DFT results

compound, space group, case, functional, remark, result, measured
Fe4Pd5, "I4/mmm, no. 139", -, hybrid DFT (HSE06), doubtful: it relaxed to a cell whose proportions differ from the given one's by over 8%, enthalpy of formation -0.30 eV/atom, -
BAl2PAs2, "Immm, no. 71", -, vdW-DF3-opt2, -, V/N 16.1 Å^3/atom, -
RhPtZnCd, "Pmmm, no. 47", cell parameters taken from RhPtZnIn, BLYP, doubtful, ⟨vF⟩ 5.087 10⁵ m/s, -
BaIrRhO6, "P312, no. 149", +0.5% [0001] uniaxial strain, MN15-L, -, density of electronic states g(E) within roughly 0.2 eV on either side of the Fermi level 0.338 states/eV per atom, -
Pt2Mo-type VNi2, Immm, -, WC, doubtful: it includes the strain energy of another functional's geometry, enthalpy of formation -0.26 eV/atom, -
YAuC2, Amm2, -, DFT (PBEsol), doubtful: it relaxed to a cell whose proportions differ from the given one's by over 8%, lowest Γ-point phonon frequency excluding acoustic modes (imaginary reported as negative) -252.9 1/cm, -
HfNbC2, "R-3m, no. 166", -, DFT (r2SCAN), -, ab-plane ρ × λ 11.03 10⁻¹⁶ Ω m²; out-of-plane (c-axis) ρλ product 10.15 10⁻¹⁶ Ω m², -
AgGaGeSe4, "I-4, no. 82", "uniaxially strained by +2.4% along [100], zero transverse strain", GW (G0W0@HSE06), -, theoretical lowest direct band-gap energy E_dir 2.525 eV, "unstrained Ag0.5Ga0.5Ge0.5Se2 (alloy, I-42d): band gap = 1.85 eV (optical absorption)"
rubidium tellurate, "I4/mmm, no. 139", -, MACE-MPA-0 (machine-learned potential), -, V/N 17.1 Å^3/atom, -
YTiAl, P4/nmm, -, DFT (PBEsol), -, lowest Γ-point phonon frequency excluding acoustic modes (imaginary reported as negative) 104.0 1/cm; phonon contribution to the basal-plane electrical resistivity at 300 K 101.3 uOhm cm; 300 K lattice-scattering resistivity along c 114.6 uOhm cm; electron-phonon mass enhancement parameter λ 0.531; mean free path le of conduction electrons at 300 K 1.949 nm, -
Cs2AgBiBr6, Fm-3m, at 6 GPa, DFT (PBEsol), -, theoretical lowest direct band-gap energy E_dir 2.261 eV, "Cs2AgBiBr6 (Fm-3m): smallest direct gap = 2.5 eV (film, optical absorption)"
BiAsSe, "C2/m, no. 12", 0.5 GPa, DFT (LDA), -, lowest Γ-point phonon frequency excluding acoustic modes (imaginary reported as negative) -43.78 1/cm, -
TaWSSe3, "P3m1, no. 156", -, r2SCAN+D3(BJ), -, enthalpy of formation -0.86 eV/atom, -
PtGeSe, "Pca21, no. 29", -, CAM-B3LYP, -, theoretical energy band gap 3.10 eV, -
Ti5V, "P-62m, no. 189", -, PET-OMAD-S (machine-learned potential), -, V/N 16.1 Å^3/atom, -
KLiCu2Br4, "I222, no. 23", -, vdW-DF3-opt2, -, electron effective mass m* 0.51 m₀, -
Cu2ThSb2, "P-3m1, no. 164", -, DFT (LDA), -, enthalpy of formation -0.38 eV/atom, -
Ni4AuIn3, P4/mmm, -, SevenNet-l3i5 (machine-learned potential), doubtful: it relaxed to a cell whose proportions differ from the given one's by over 8%, Hill shear modulus 19.76 GPa; VRH-averaged elastic modulus E 56.55 GPa; single-crystal elastic constant C11 183.2 GPa; single-crystal elastic constant C12 101.2 GPa; single-crystal elastic constant C13 134.1 GPa; single-crystal elastic constant C33 134.6 GPa, -
WRuCo2, P4/mmm, -, BEEF-vdW, -, V/N 12.7 Å^3/atom, -
MgAg2SnSe4, "I-42m, no. 121", -, HSEsol, -, V/N 26.6 Å^3/atom, -
Hf2Al, P63/mmc, -, DFT (PBEsol), without LO-TO splitting, ω_max(Γ) 306 1/cm, -
CsSnCl2Br, "Cm, no. 8", -, PBEsol+D3, -, lowest Γ-point phonon frequency excluding acoustic modes (imaginary reported as negative) 21.32 1/cm, -
GaAl2As2Sb, Imm2, +1.2% biaxial strain in the (010) plane, hybrid DFT (HSE06), -, theoretical lowest direct band-gap energy E_dir 1.792 eV, -
Cs2PdF3Cl, Amm2, -, hybrid DFT (HSE06), -, theoretical lowest direct band-gap energy E_dir 3.963 eV, -